Calculated properties

When LuScO3 (Ibca) is calculated with r2SCAN, the average volume per atom is 12.9 Å^3/atom.
When Ba2 Ga1 Ge1 N1 (#11) is calculated with r2SCAN+rVV10, the average volume per atom is 26.6 Å^3/atom. Experimentally, it has a volume of 26.90 Å³/atom (diffraction).